First-principles data

compound & space group & system & theory & remark & result & measured \\
\hline
Mn3BaO7 & Pmmn & - & PBE+U & - & ΔH_f -1.88 eV/atom & - \\
Rb6TlAlO6 & Cm & - & HSE06@PBE & - & calculated smallest direct gap 2.821 eV & - \\
NbCr2NaO6 & R3 & - & PBE+U & - & maximum local spin moment 2.960 Bohr magnetons & - \\
FeSrBaH6 & F-43m & - & PBEsol & doubtful & one-third of the trace of the high-frequency dielectric tensor 4.816 & - \\
tungsten disulfide & - & two-dimensional (2D) nanosheet, ε_biax = -0.8% in plane & GFN1-xTB (tight binding) & - & lowest q = 0 optical phonon frequency ν_opt (minus sign if imaginary) 311.0 cm⁻¹ & - \\
silicon & C2/m & P = 10 GPa & LAK & - & atomic volume 14.1 Å^3/atom & Si (Fd-3m) at ambient pressure: volume = 20.02 Å³/atom (300 K, diffraction) \\
K2TaBiO6 & P4/mmm & on the lattice of K2TaNbO6 & r2SCAN & - & density of electronic states g(E) within roughly 0.2 eV on either side of the Fermi level 0.058 states/eV per atom & - \\
GeBi3SbTe7 & P3m1 & -0.75% biaxial strain parallel to (0001) & rVV10 & - & strain component in the direction normal to (0001) 0.804 % & - \\
WMoO6 & - & sheet, +0.75% biaxial strain in its plane & RPBE & - & calculated E_gap 0.00 eV & - \\
ReMo3S8 & Pmm2 & -3% biaxial strain parallel to (010) & rev-vdW-DF2 & - & calculated E_gap 0.00 eV & - \\
TiBi2ScO6 & R3 & - & PBEsol & - & density of electronic states g(E) within roughly 0.2 eV on either side of the Fermi level 0.230 states/eV per atom & - \\
potassium zirconate & Pnma & [001], [010] shear strain component = +6.75% & HSE06 & - & calculated smallest direct gap 5.247 eV & - \\
tin monoxide & - & two-dimensional (2D) nanosheet, uniaxial strain of +1.6% in the sheet plane, transverse to the shortest primitive vector & PBE+SOC & - & calculated E_gap 3.04 eV & - \\
PdTiSi2 & Pmc2_1 & +2% biaxial strain parallel to (010) & PBE & - & a 3.823 angstrom; lattice parameter b 9.971 angstrom; cell length c 6.346 angstrom; calculated density 5.779 g cm⁻³; average nearest-neighbor distance ⟨d_NN⟩ 2.478 angstrom; shortest Si nearest-neighbour distance 2.394 angstrom & - \\
vanadium(II) chloride & C2/m & [010], [001] shear strain component = +4.5% & HSE06 & - & calculated E_gap 4.12 eV & - \\
Sn2Ag3Ni3 & Pmm2 & - & SevenNet-0 (machine-learned potential) & - & atomic volume 16.1 Å^3/atom & - \\